[PBE] Rb₃PdH₃ (P4/mmm, No. 123): formation energy = -0.2 eV/atom
[r2SCAN+rVV10] MnCoP8 (C2): bulk modulus = 145 GPa
[HSE06] TlP4F (P21/m): computed least direct gap = 0.99 eV
[r2SCAN+rVV10] Hf8B3Te6 (R-3m): volume = 21 Å³/atom
[r2SCAN+rVV10] CaMgFe₄P₄ (P4/mmm, No. 123): volume = 13 Å³/atom
[r2SCAN] Na₂CoS₂ (Ibam, No. 72): density = 2.78 g/cm³, energy above competing phases = 0 meV/atom, cohesive energy = 3.54 eV/atom
[r2SCAN] EuYIF₄ (P4/nmm, No. 129): formation energy = -3.8 eV/atom
[PBE] CrPS (P2₁3, No. 198): computed least direct gap = 1.31 eV
[r2SCAN] Cs2KCuF6 (Fm-3m): formation energy = -2.6 eV/atom
[r2SCAN+rVV10] Sn₂ClF₇ (P4mm, No. 99): static dielectric constant = 7
[r2SCAN+rVV10] CaCdGe (P6̄2m, No. 189): formation energy = -0.6 eV/atom
[r2SCAN] SrZnGa (P6₃/mmc, No. 194): volume = 25 Å³/atom
[r2SCAN] LiAcSi (P6₃/mmc, No. 194): magnetic moment = 0.0 μB/atom
[HSE06] CaAu₂ThO₄ (C2/m, No. 12): magnetic moment = 0.0 μB/atom
[r2SCAN] PaPt₂In (P6₃/mmc, No. 194): density = 14.97 g/cm³, energy above competing phases = 27 meV/atom, cohesive energy = 5.95 eV/atom, states at Fermi level = 0.73 per eV per atom
[r2SCAN] ordered K₀.₅Na₀.₅C (P2₁3, No. 198): magnetic moment = 0.0 μB/atom
[r2SCAN] LiYFeH6 (F-43m): formation energy = -0.5 eV/atom
[PBE] Ta2WC (P-3m1): computed band gap = 0.0 eV
[PBE] MgTiN₂ (R3̄m, No. 166): shear modulus = 153 GPa, Young's modulus = 366 GPa
[HSE06] AcSCl (Pnma): computed least direct gap = 4.32 eV
[r2SCAN+rVV10] Cr3Ga (R-3m): energy above competing phases = 7 meV/atom, states at Fermi level = 0.00 per eV per atom
[r2SCAN] CsSn (C2/c, No. 15): volume = 49 Å³/atom [observed: CsSn (I41/acd): volume = 45.51 Å³/atom (295 K, diffraction)]
[r2SCAN] NbAu₂ (P6/mmm, No. 191): formation energy = -0.2 eV/atom
[r2SCAN+rVV10] SnBiAsTe (P3m1): density = 6.97 g/cm³, cohesive energy = 3.00 eV/atom, states at Fermi level = 0.12 per eV per atom